DFT results

1. L12 Ni₃Pt: rSCAN atomic volume 11.9 Å3/atom
2. θ-Al₂Cu: DFT (PBEsol) atomic volume 14.7 Å3/atom; vs measured: volume = 14.96 Å³/atom (diffraction)
3. rutile stannic oxide (P4₂/mnm, no. 136), started as Imma: DFT (PBEsol) atomic volume 12.2 Å3/atom; vs measured: volume = 11.92 Å³/atom (diffraction)
4. CaF2-type nickel disilicide, -2% uniaxial strain along [001]: DFT (PBEsol) atomic volume 13.0 Å3/atom; vs measured: unstrained NiSi2 (Fm-3m): volume = 13.17 Å³/atom (diffraction)
5. thortveitite-type indium germanate, at 12 GPa: DFT (PBE) atomic volume 12.4 Å3/atom; vs measured: In2Ge2O7 (C2/m) at ambient pressure: volume = 12.73 Å³/atom (300 K, diffraction)
6. trigonal GeBiSb₃Te₇ (P3m1, no. 156), +1% biaxial strain in the (0001) plane: rev-vdW-DF2 atomic volume 32.3 Å3/atom
7. SiC (P63/mmc): GFN1-xTB (tight binding) atomic volume 9.6 Å3/atom; vs measured: SiC (R3m): volume = 10.36 Å³/atom (diffraction)
8. orthorhombic PbTiO₂Se (Pmm2, no. 25): SevenNet-l3i5 (machine-learned potential) atomic volume 18.6 Å3/atom
9. cubic Ge₅C₃ (P-43m, no. 215): DFT-LDA atomic volume 13.7 Å3/atom
10. monoclinic SnSiGe₂ (Pm, no. 6), +1% uniaxial strain along [001]: DFT (PBEsol) atomic volume 24.8 Å3/atom
11. hexagonal NbMoPt₆ (P-6m2, no. 187): SevenNet-0 (machine-learned potential) atomic volume 15.9 Å3/atom
12. rhombohedral CrSnO₃ (R3, no. 146): PET-OMat-S (machine-learned potential) (remark: not the ground state) atomic volume 12.1 Å3/atom
13. cubic KZn₂Ga (F-43m, no. 216): rVV10 atomic volume 23.1 Å3/atom
14. cubic cadmium(II) fluoride, -3.6% biaxial strain in the (001) plane: r²SCAN+D4 atomic volume 12.4 Å3/atom; vs measured: unstrained CdF2 (Fm-3m): volume = 13.03 Å³/atom (diffraction)
15. IrRhCu6 (P-6m2), at 4 GPa: MACE-MPA-0 (machine-learned potential) atomic volume 12.4 Å3/atom
16. cubic MgAl₂ (Fd-3m, no. 227), +1.5% biaxial strain in the (001) plane: SCAN atomic volume 18.8 Å3/atom
17. CdI2-type SiS2 (P-3m1): PBE+D3(BJ) atomic volume 17.7 Å3/atom; vs measured: SiS2 (I-42d): volume = 21.34 Å³/atom (diffraction)
18. AlIn3SbP3 (R3m): MACE-MPA-0 (machine-learned potential) atomic volume 27.1 Å3/atom
19. orthorhombic TaVO₅ (Pmm2, no. 25): DFT (PBE) atomic volume 13.3 Å3/atom; vs measured: TaVO5 (Pnma): volume = 16.19 Å³/atom (diffraction)
20. tetragonal BaSrTi₂O₆ (BST50) (P4/mmm, no. 123), +1.6% uniaxial strain along [001]: AM05 atomic volume 12.4 Å3/atom
21. monoclinic Ge₂SSe₃ (C2, no. 5), +1.6% uniaxial strain along [001]: PET-MAD-S 1.6 (machine-learned potential) atomic volume 27.4 Å3/atom
22. fluorite-type SiO2 (Fm-3m), at 8 GPa: non-SCC DFTB (tight binding) atomic volume 7.3 Å3/atom; vs measured: SiO2 (P3221) at ambient pressure: volume = 12.57 Å³/atom (diffraction)
23. tetragonal ZnSnO₂ (P4mm, no. 99): DFT-LDA atomic volume 15.8 Å3/atom
24. HgTlAlTe4 (I-4): DFT (PBEsol) atomic volume 33.1 Å3/atom
25. rhombohedral AgBiNCl (R3m, no. 160): rev-vdW-DF2 atomic volume 19.6 Å3/atom
26. hexagonal TaCuS₂ (P6₃mc, no. 186), -3% biaxial strain in the (0001) plane: PET-OMAD-S (machine-learned potential) atomic volume 15.3 Å3/atom
27. hexagonal PCl₃ (phosphorus trichloride) (P6₃, no. 173): SevenNet-l3i5+D3(BJ) (machine-learned potential) atomic volume 30.1 Å3/atom
28. monoclinic K₃GaSe₃ (P2₁/c, no. 14), -3% biaxial strain in the (010) plane: MACE-MPA-0+D3(BJ) (machine-learned potential) atomic volume 29.3 Å3/atom
29. orthorhombic Ga₄AlP₄As (Imm2, no. 44), +1.6% biaxial strain in the (001) plane: PET-OMat-S (machine-learned potential) atomic volume 21.8 Å3/atom
30. monoclinic RuNiGe₂ (P2₁, no. 4), at 4 GPa: MACE-MPA-0 (machine-learned potential) atomic volume 13.3 Å3/atom
31. monoclinic PdNi₃ (C2/m, no. 12), +2.4% uniaxial strain along [001]: DFT (PBE) atomic volume 12.2 Å3/atom
32. tetragonal Hf₂TiSiO₈ (I-4m2, no. 119): PET-OMat-S (machine-learned potential) atomic volume 11.7 Å3/atom